formula & symmetry & experiment & functional & V/N [Å^3/atom] \\
\hline
BaW4O12 & Im-3m & - & r2SCAN meta-GGA & 13.6 \\
FeKO$_2$ & R3, no. 146 & FeKO2 (Pbca): volume = 15.55 Å³/atom (diffraction) & HSE06 hybrid DFT & 18.5 \\
C$_2$NbSe$_2$V$_2$ & P$\bar{3}$m1, no. 164 & - & r2SCAN meta-GGA & 14.2 \\
Zr2CrAg & P4/nmm & - & r2SCAN meta-GGA & 19.2 \\
O$_2$Te & Pnma, no. 62 & O2Te (P41212): volume = 14.66 Å³/atom (diffraction) & r2SCAN+D4 & 14.4 \\
N$_5$Ti$_4$Y & P2$_1$/m, no. 11 & - & r2SCAN meta-GGA & 10.4 \\
PtTi4N3 & R-3m & - & r2SCAN meta-GGA & 11.1 \\
NbNi$_2$O$_6$Sc & Pc, no. 7 & - & r2SCAN+U & 10.4 \\
N$_4$SiZr$_2$ & Pnma, no. 62 & - & r2SCAN meta-GGA & 12.2 \\
LaHfCoSi & P21/m & - & r2SCAN meta-GGA & 20.6 \\
SbSc$_2$Te$_5$ & C2/m, no. 12 & - & r2SCAN+rVV10 & 31.5 \\
N$_3$NbSr & Immm, no. 71 & - & r2SCAN meta-GGA & 17.3 \\
AuO$_2$Tl & Cmcm, no. 63 & - & r2SCAN meta-GGA & 19.1 \\
FeGaIr$_2$ & Cmcm, no. 63 & - & r2SCAN meta-GGA & 13.6 \\
Mn$_3$MoO$_6$ & R$\bar{3}$, no. 148 & - & r2SCAN meta-GGA & 11.4 \\
Ba$_2$HIrO$_3$ & Immm, no. 71 & - & r2SCAN meta-GGA & 14.9 \\